DFT results

ordered In0.5Ga0.375Al0.125N (space group P-4) by PBE0@PBE -> computed energy band gap 2.0 eV
B3 LiCl by DFT-PBE -> computed energy band gap 5.9 eV [experiment: LiCl (Fm-3m): band gap = 9.4 eV]
δ1-MoN, +2.4% biaxial strain in (0001), no Poisson relaxation by rSCAN -> computed energy band gap 0.0 eV [experiment: unstrained MoN (phase not stated): band gap = 0 eV (a metal, no gap)]
MoW3VC4N (space group Cm), uniaxially strained by +2.25% along [100] by DFT-PBEsol -> computed energy band gap 0.0 eV
Al2YInN4 (space group P-42m), under biaxial strain of +1% in the (110) plane by DFT-PBE -> computed energy band gap 1.2 eV
B4As3Sb (space group Cm) by GFN1-xTB (tight binding) -> computed energy band gap 0.9 eV
ordered Mg0.75Zn0.25O (space group Pmmm), uniaxially strained by -2% along [100] by HSE06@PBE -> computed energy band gap 5.0 eV
InCuO2 (space group P3m1) by DFT-HSE06 -> computed energy band gap 0.0 eV
TiGeSi2O8 (space group P3m1), using the SnGeSi2O8 cell parameters by DFT (LDA) -> computed energy band gap 4.1 eV
Al3Sb2As (space group P3m1) by PBE0@PBE -> computed energy band gap 1.6 eV
ordered In0.5Ga0.5Se, two-dimensional crystal, uniaxial Δa/a_0 = +3.2%, with a the shortest lattice vector by DFT (LDA) -> computed energy band gap 1.1 eV
ordered Mg0.5Zn0.5SnO3 (space group R3), under biaxial strain of -1.2% in the (0001) plane by DFT-PBEsol -> computed energy band gap 2.0 eV
SnTi2PbO6 (space group P4/mmm), at 3 gigapascals by DFT-HSE06 -> computed energy band gap 2.3 eV
ZnTe (space group P63mc), input structure: variant 2 in space group P63mc by HSEsol -> computed energy band gap 2.1 eV [experiment: ZnTe (zincblende, F-43m): band gap = 2.3 eV]
Gd3LaO6 (space group P3m1) by r²SCAN+rVV10 -> computed energy band gap 4.0 eV
WSnO5 (space group Pmc21), using the TiWO5 cell parameters by PBE+U -> computed energy band gap 2.4 eV
ordered BaGeSe1.5Te1.5 (space group Cm) by DFT-PBE -> computed energy band gap 0.0 eV
MgO (space group P42/mnm) by HSE06@PBE -> computed energy band gap 5.0 eV [experiment: MgO (rock salt, Fm-3m): band gap = 7.7 eV]
ordered GaP0.25As0.75 (space group Fmm2) by GLLB-SC -> computed energy band gap 1.5 eV [experiment: GaP0.25As0.75 (alloy, F-43m): band gap = 1.72 eV (film, photoluminescence)]
2H-WSe2 (space group P63/mmc), +0.75% biaxial strain in the (0001) plane by PBE0 -> computed energy band gap 2.1 eV [experiment: unstrained WSe2 (layer-type, P63/mmc): band gap = 1.2 eV]
Hf2PbSnO6 (space group Amm2), +2% biaxial strain in (010), no Poisson relaxation by DFT-PBE -> computed energy band gap 2.3 eV
vacancy-ordered double perovskite Rb2TeCl6, -3.6% biaxial strain in (001), no Poisson relaxation by DFT (LDA) -> computed energy band gap 1.9 eV [experiment: unstrained Rb2TeCl6 (Fm-3m): optical gap = 2.38 eV (300 K, diffuse reflectance)]
Bi2Mg2Ca (space group P-3m1), uniaxially strained by -1.5% along [11-20] by GW (G0W0@PBEsol) -> computed energy band gap 1.1 eV
Sr2TiPbO6 (space group Fm-3m), on the lattice of Ba2TiPbO6 by WC -> computed energy band gap 1.2 eV